SnSi4C3Ge2 (space group Imm2), ε_biax = +1% in the (100) plane by GFN1-xTB (tight binding) -> density of states within about 0.2 eV of the Fermi level 0.154 states/eV per atom, energy relative to the unstrained cell 1.417 meV/atom, mean in-plane stress, positive in tension 1.335 GPa
BaV4O6 (space group P4/mmm) by MACE-MPA-0 (machine-learned potential) -> bulk modulus 103 GPa
BaZrHf2O7 (space group C2) by PBEsol (remark: without LO-TO splitting) -> highest zone-center phonon 748 cm-1
Pt5NiZn4 (space group P4/mmm) by SCAN -> density of states within about 0.2 eV of the Fermi level 0.360 states/eV per atom, largest spin moment on one atom 1.051 μB
Li4SiGeS6 (space group Cm), +3% biaxial strain in the (001) plane by r2SCAN -> volume 20 Å³/atom
PbC2O4 (space group C2/c), ε_biax = +0.8% in the (010) plane by r²SCAN+rVV10 (remark: doubtful) -> electron effective mass 2.93 m_e
Eu3ScPt4 (space group P4/mmm) by HSE03 -> volume 22 Å³/atom
Zn2SbFe3O8 (space group R-3m) by rev-vdW-DF2 -> calculated band gap 0.0 eV
Y3TaO7 (space group Cmcm), ε_biax = -1% in the (010) plane by HSE06 -> calculated smallest direct gap 5.114 eV
Rh4AgCu (space group Amm2), fixed Co4AgCu cell by r²SCAN+rVV10 -> calculated band gap 0.0 eV
Nb3ZrBi2P2 (space group P3m1) by OFR2 -> density of states within about 0.2 eV of the Fermi level 0.567 states/eV per atom
Cu3AsS4 (space group P-43m) by PBEsol -> density of states within about 0.2 eV of the Fermi level 0.308 states/eV per atom
SnGeSe2 (space group P21/c) by rMS-RPBEl (remark: doubtful: it includes the strain energy of another functional's geometry) -> formation energy -0.2 eV/atom
Ti2WHf3 (space group P4/mmm) by PBEsol -> density of states within about 0.2 eV of the Fermi level 1.871 states/eV per atom
AuCuBr6 (space group R-3), ε_biax = -3% in the (0001) plane by PBEsol -> volume 25 Å³/atom
ScCrW4 (space group Cm), pressurized to 3 GPa by PBEsol -> density of states within about 0.2 eV of the Fermi level 0.703 states/eV per atom
Mg3WO6 (space group R3) by B1WC -> calculated smallest direct gap 4.958 eV
Zn4Cu3 (space group I4/mmm), +1.5% [110] uniaxial strain by HSE06 -> density of states within about 0.2 eV of the Fermi level 0.196 states/eV per atom
Mg2BeCd3Se6 (space group P3m1) by PBEsol -> electron effective mass 0.12 m_e
NaLaHf2O6 (space group R3) by DD-r²SCANH -> calculated band gap 6.7 eV
C16H4Cl4N4 (space group P-1), at 1.5 GPa by rVV10 -> volume 11 Å³/atom [experimental value: C16H4Cl4N4 (P-1) at ambient pressure: volume 12.89 Å³/atom (296 K, diffraction)]
RuIn3 (space group P42/mnm), [100] axis strained by -2.4%, remaining dimensions unchanged by PBEsol (remark: doubtful: the gap is so narrow that the bands may be crossed or inverted) -> calculated band gap 0.1 eV
AgLaPt2Al2 (space group P-3m1) by RPA@r²SCAN -> formation energy -0.9 eV/atom
Ba2Zn3 (space group R-3m) by PBEsol -> formation energy -0.1 eV/atom
Ir5Ni2Si2Ge2 (space group P3m1) by PET-OMat-S (machine-learned potential) -> formation energy -0.2 eV/atom
BaLaCoRuO6 (space group I-4) by MACE-MPA-0 (machine-learned potential) -> lowest optical phonon at the zone centre (negative if imaginary) -83.22 cm⁻¹
Nb6GaPb (space group Pm-3) by SevenNet-0 (machine-learned potential) -> volume 18 Å³/atom
Ba5Ga5Sn (space group P-6m2), ε_biax = +1.2% in the (0001) plane by HSE06 -> density of states within about 0.4 eV of the Fermi level 0.307 states/eV per atom, energy relative to the unstrained cell 2.503 meV/atom, mean in-plane stress, positive in tension 0.842 GPa
WTi2Si2C5 (space group R3m), pressurized to 2.5 GPa by TM -> density of states within about 0.2 eV of the Fermi level 0.327 states/eV per atom
Sc3Y2Ga2N7 (space group R3m), -1.2% biaxial strain in the (0001) plane by HSE06 -> calculated band gap 1.4 eV
Lu2CCl2 (space group R-3m), +1% [1-100] uniaxial strain by rev-vdW-DF2 (remark: doubtful) -> electron effective mass 0.45 m_e
NpPt (space group Cmcm), +3% biaxial strain in the (001) plane, other dimensions held by HSE06 (remark: doubtful: the cell isn't fully relaxed) -> magnetic moment 2.2 μB/atom